Calculated properties

Al1 Ga2 In2 P5 in Cm, #8, neutral copper in an interstitial position (Cu_i), 30-atom simulation cell, with respect to the elemental phases | MACE-MPA-0 (machine-learned potential) | formation enthalpy: 1.51 eV
MgCd3O4 in Pm | DFT (PBEsol) | formation energy: -1.43 eV/atom
PdAs2 in Pa-3, neutral O interstitial, 24-atom cell, Pd-rich | DFT (LDA) (remark: doubtful) | formation enthalpy: -0.08 eV
Ag2 Bi1 In1 Li4 in R3m, #160 | DFT (PBEsol) | volume: 18.0 Å³ per atom
Ag1 Al1(11-20) slab in P-6m2, #187, 7.4 Å thin film | PBE+D3(BJ) | computed bandgap: 0.00 eV
Cr2 Sb1 Te1(11-20) slab in P-6m2, #187, 6.0 Å thin film | DFT (r2SCAN) | magnetization M: 1.76 μB per atom
ZrO2 in P42/nmc, Nb substituting for Zr, 1 in 8 | WC | computed largest energy gap near the Fermi level: 3.297 eV | computed HOMO-LUMO gap: 0.000 eV [observed: undoped ZrO2 (tetragonal, P42/nmc): band gap = 5.8 eV]
Bi2 Ge2 S5 in Cm, #8 | DFT (r2SCAN) | computed bandgap: 0.73 eV
Al2 In1 P3 in P3m1, #156 | rVV10 | formation energy: 0.12 eV/atom
MoP (molybdenum monophosphide) in P-6m2, #187, (11-20) face, 8.0 Å thin film | DFT (PBE) | work function Φ: 4.41 eV
Ba1 C1 Cl1 Hf1 in R3m, #160 | PET-OMat-S (machine-learned potential) | c44: 26.03 GPa | Voigt-Reuss-Hill Poisson ratio ν_VRH: 0.254 | polycrystalline longitudinal sound velocity: 4.089 km s⁻¹ | polycrystalline shear wave velocity: 2.348 km s⁻¹ | θ_D from the mean sound velocity: 281.2 K
CaF2-type cobalt disilicide, substitutional arsenic impurity at the silicon site (AsSi), 1 out of 16 | DFT (LDA) | unit cell dimension a: 5.289 Å | average distance from the impurity site to the 4 nearest atoms: 2.295 Å | change in average atomic volume: 0.900 %
Cl1 F1 Li2 in P4/mmm, #123 | DFT (r2SCAN) | volume: 12.9 Å³ per atom
MgTaVO6 in Amm2 | PBE+U | maximum zone-centre vibrational frequency of the computational cell: 957.3 cm⁻¹ | MgV2O6–MgTa2O6 mixing energy (Amm2 endmembers as reference): 12.02 meV atom⁻¹
Ga1 In1 Se2, nanosheet | hybrid DFT (HSE06) | computed largest energy gap near the Fermi level: 2.177 eV | computed HOMO-LUMO gap: 2.177 eV
Bi1 K1 Mg1 in P4/nmm, #129 | DFT (r2SCAN) | unit cell dimension a: 4.899 Å | lattice parameter c: 8.394 Å | crystallographic density D_x: 4.491 g/cm3 | mean NN distance: 3.217 Å | separation of the closest pair of atoms: 2.990 Å [observed: a = 4.881, c = 8.377 Å (295 K, powder X-ray diffraction)]
Pd1 S6 Ta2 in C2/m, #12, neutral sulfur-site vacancy (VS) (site 1 of 3), supercell of 27 atoms | PBE+D3(BJ) | average DOS within approximately ±0.4 eV of the Fermi level: 0.247 states/eV per atom
WMo in Cmmm, (100) surface, 7.9 Å film | DFT (PBEsol) | mean NN distance: 2.640 Å | distance between the top and bottom atomic planes of the slab: 6.011 Å | separation of the closest pair of atoms: 2.614 Å
C2 Ge1 Si2 Sn1 in P3m1, #156 | DFT (PBE) (remark: without LO-TO splitting) | highest Γ-point phonon frequency: 758 cm⁻¹
Co1 Fe1, (110)-oriented film, ≈8-Å-thick layer | WC | computed bandgap: 0.00 eV
Janus PtSSe, neutral copper in an interstitial position (Cu_i), 27-atom simulation cell, with respect to the elemental phases | PBE+D3(BJ) | formation enthalpy: 1.47 eV
Zn2InGa3O8 in Cm | DFT (PBE) | volume: 11.6 Å³ per atom
Al2 Cl1 F5 in I4/mmm, #139 | DFT (r2SCAN) | average electron effective mass: 0.50 mₑ
Al2 N4 Nb1 O2 Ta1 in P1, #1, neutral nitrogen-site vacancy (VN) (site 4 of 4), supercell of 30 atoms | WC | computed largest energy gap near the Fermi level: 1.531 eV | computed HOMO-LUMO gap: 0.333 eV